DFT results

Crystal	Space group	Case	Method	Remark	Result	observed
AgGaTeSe	I2₁2₁2₁	iron interstitial	the study of a defect (r²SCAN+rVV10, against HSE06's band edges)	-	E_f(defect) at EF = (EV + EC)/2 for the most favorable chemical potentials 1.81 eV; interstitial E_f at EF = Eg/2 (elemental chemical potential) 1.73 eV	-
LiTlHPO₃	C2	-	r²SCAN+rVV10	-	enthalpy of formation -1.81 eV atom⁻¹	-
Pr₃PdPt₈	R3m	-	DFT-r2SCAN	-	B0 161 GPa	-
Tm2N	R-3m	-	DFT-r2SCAN	4f moments left out; the magnetic order is undecided	net spin moment 0.00 μ_B/atom	-
Ba₃SrSb₂O₉	P1̄	-	DFT-r2SCAN	-	formation energy E_f of the most favorable swap defect between two different elements 1.20 eV	-
SrZnSnSe₄	Ama2	-	DFT-HSE06	-	calculated direct band gap 2.70 eV; bandgap calculated with spin–orbit coupling (SOC) 2.58 eV	SrZnSnSe4 (orthorhombic): band gap 2.14 eV
Sr₂InTaO₆	P2₁/c	-	DFT-r2SCAN	-	average volume per atom 13.4 Å^3/atom	volume 13.35 Å³/atom (diffraction)
BaCu2SnSe4	Ama2	-	DFT-r2SCAN	-	net spin moment 0.00 μ_B/atom	-
AgMgGaTe₃	Cc	-	r²SCAN+rVV10	-	G-modulus 15 GPa; Young's modulus (Y) 40 GPa	-
ZnFe₂V₃O₁₁	P1̄	-	r²SCAN+U	-	net spin moment 0.00 μ_B/atom	-
BaPt2In3	C2/m	-	DFT-r2SCAN	-	net spin moment 0.00 μ_B/atom	-
silver metagermanate	P2₁2₁2₁	-	DFT-r2SCAN	-	energy of the self-trapped hole level above the valence band maximum 0.46 eV; hole self-trapping energy 0.04 eV	-